First-principles data

[PBEsol] W2MoGe3Si3 in Cm, +1.5% uniaxial strain along [001], other dimensions held: mean distance to the closest neighbouring atom = 2.631 angstrom, smallest first-neighbour distance of tungsten = 2.628 angstrom, longest W bond length in the first coordination shell = 2.751 angstrom
[PBE] ordered In0.6Al0.4Sb in C2, No. 5: formation energy = -0.14 eV atom⁻¹
[PBE] Pb2HfSnO6 in I4/m, No. 87: effective mass of electrons = 0.32 m_e
[PBE] bismuth chromite in P4mm, No. 99, at p = 6 GPa: net magnetization = 0.60 μB per atom; vs expt.: BiCrO3 (C2/c) at ambient pressure: saturation moment per atom = 0.01 μB (in a saturating field, approximate weak net moment of antiferromagnet, below 120 K)
[PBE+D3(BJ)] WVS2Se2 in P3m1, No. 156, -1% equibiaxial strain in (0001): calculated E_gap = 0.00 eV
[PBE] MoPtSi in F-43m, No. 216: formation energy = 0.06 eV atom⁻¹
[PBE+D2] Co3Pd2Ni3 in Pm: calculated E_gap = 0.00 eV
[SevenNet-l3i5 (machine-learned potential)] Pt2NiAg2Cu7 in Pmm2, No. 25, -1% equibiaxial strain in (001): E(ε) − E(0) = 1.337 meV/atom, average in-plane normal stress (+ tensile, − compressive) = -1.620 GPa
[WC] Fe6CoPdNi2 in P4mm, No. 99 (remark: doubtful: it includes the strain energy of another functional's geometry): formation energy = 0.03 eV atom⁻¹
[LDA] lead selenite, free-standing 2D crystal: effective mass of electrons = 1.14 m_e
[r2SCAN] MoReSe4 in P-6m2, No. 187 (remark: doubtful: it includes the strain energy of another functional's geometry): formation energy = -0.40 eV atom⁻¹
[PBE] RbNi4In2 in I4/mcm: calculated Eg sampled on the k-grid (possibly larger than the full-zone gap, set to 0 when less than 0.1 eV) = 0.00 eV
[PBEsol] magnesium in Im-3m, No. 229: volume = 22.5 Å³/atom; vs expt.: Mg (P63/mmc): volume = 23.79 Å³/atom (diffraction)
[r2SCAN] ordered Cd0.5Zn0.5Sb2 in F222, No. 22 (remark: without LO-TO splitting): highest Γ-point phonon frequency = 177 cm-1
[MACE-MPA-0 (machine-learned potential)] Rb2AuSbI6 in P4/mmm, No. 123: formation energy = -0.86 eV atom⁻¹
[r2SCAN] B3NAs2 in Imm2, No. 44: ρ_calc = 5.010 g/cm3, mean distance to the closest neighbouring atom = 1.763 angstrom, a = 3.144 angstrom, b lattice parameter = 9.381 angstrom, c lattice constant = 4.412 angstrom, average of the 4 shortest interatomic distances from the N site = 1.688 angstrom